We ran MACE-MPA-0 (machine-learned potential) on Mg4ZnO5 [C2/m, no. 12] and found that its volume per atom is 9.7 Å^3/atom.
We ran DFT-PBEsol on AlIn2GaP3As [P1, no. 1] and found that its volume per atom is 23.3 Å^3/atom.
When Sc2InAlN4 [C2/m, no. 12] is calculated with DFT-PBE, the volume per atom is 11.1 Å^3/atom.
We ran DFT (LDA) on YTaBr4Cl4 [P2, no. 3] and found that its volume per atom is 27.8 Å^3/atom.
We ran GFN1-xTB (tight binding) on SnGe5Si10 [P1, no. 1] and found that its volume per atom is 23.2 Å^3/atom.
We ran r2SCAN+rVV10 on FeTaSe4 [Cm] and found that its volume per atom is 20.6 Å^3/atom.
We ran SevenNet-l3i5+D3(BJ) (machine-learned potential) on Al5GaN6 [P31m, no. 157] and found that its volume per atom is 10.6 Å^3/atom.
When Si2CGe [I-42d] is calculated with GFN1-xTB (tight binding), the volume per atom is 16.1 Å^3/atom.
We ran PET-OMat-S (machine-learned potential) on beta1-Cu3Al and found that its volume per atom is 12.4 Å^3/atom.
We ran GFN1-xTB (tight binding) on SnSiGe2 [P-4m2, no. 115] and found that its volume per atom is 25.2 Å^3/atom.
We ran DFT-PBE on Ca2AgSi [Amm2, no. 38] and found that its volume per atom is 25.5 Å^3/atom.
When Ge2Sc2SeTe4 [Cm, no. 8] is calculated with PET-OMat-S (machine-learned potential), the volume per atom is 28.8 Å^3/atom.
We ran DFT-PBE on HfZr2N2 [P2/m] and found that its volume per atom is 14.4 Å^3/atom.
We ran MACE-MPA-0 (machine-learned potential) on anti-Ruddlesden-Popper Sr4Sb2O and found that its volume per atom is 31.0 Å^3/atom.
When rock-salt LaAs [Fm-3m] is calculated with PET-OMAD-S (machine-learned potential), the volume per atom is 28.9 Å^3/atom. When it is measured, the volume is 28.72 Å³/atom (diffraction).
We ran DFT (LDA) on alpha-V2O5 [Pmmn, no. 59] (remark: doubtful: it relaxed to a cell whose proportions differ from the given one's by over 8%) and found that its volume per atom is 11.6 Å^3/atom. In experiments on it, the volume is 12.91 Å³/atom (diffraction).
When WMoTe4 [Cm, no. 8] is calculated with PBE+D3(BJ), the volume per atom is 24.4 Å^3/atom.
When HfZr3O8 [Amm2, no. 38] is calculated with DFT-PBEsol, the volume per atom is 11.0 Å^3/atom.
When In8AlGaP6As4 [P1, no. 1] is calculated with PET-OMAD-S (machine-learned potential), the volume per atom is 25.4 Å^3/atom.
When Cd3ZnO4 [Pmmm, no. 47] is calculated with DFT-r2SCAN, the volume per atom is 12.2 Å^3/atom.
When Ti2Ta2NbVC6 [Amm2] is calculated with DFT-r2SCAN, the volume per atom is 10.6 Å^3/atom.
We ran DFT-PBE on Ru2PtNi [P4mm, no. 99] and found that its volume per atom is 13.6 Å^3/atom.
We ran DFT-PBEsol on ScGa2Al3N6 [P1, no. 1] (remark: doubtful: it relaxed to a cell whose proportions differ from the given one's by over 8%) and found that its volume per atom is 11.3 Å^3/atom.
We ran DFT-PBEsol on GaAlN2 [Cm, no. 8] and found that its volume per atom is 10.9 Å^3/atom.
We ran LAK on In4SbAs2P [P-42m, no. 111] and found that its volume per atom is 30.9 Å^3/atom.
We ran optB88-vdW on Bi2ScSbS3Te3 [Cm] and found that its volume per atom is 30.0 Å^3/atom.
We ran GFN1-xTB (tight binding) on SiGe [P21, no. 4] and found that its volume per atom is 24.8 Å^3/atom.
We ran DFT-PBEsol on RbO3Br [R3m, no. 160] and found that its volume per atom is 17.8 Å^3/atom.
We ran MACE-MPA-0+D3(BJ) (machine-learned potential) on Cd2InGa3O8 [R-3m] and found that its volume per atom is 12.2 Å^3/atom.
We ran DFT-PBE on rocksalt YN [Fm-3m, no. 225] and found that its volume per atom is 14.7 Å^3/atom. Experiment gives it a volume of 14.50 Å³/atom (diffraction).
When BiAlO3 [R3m] is calculated with MACE-MPA-0 (machine-learned potential), the volume per atom is 11.7 Å^3/atom.
When CsKH6SnO6 [R3] is calculated with DFT-PBE, the volume per atom is 12.3 Å^3/atom.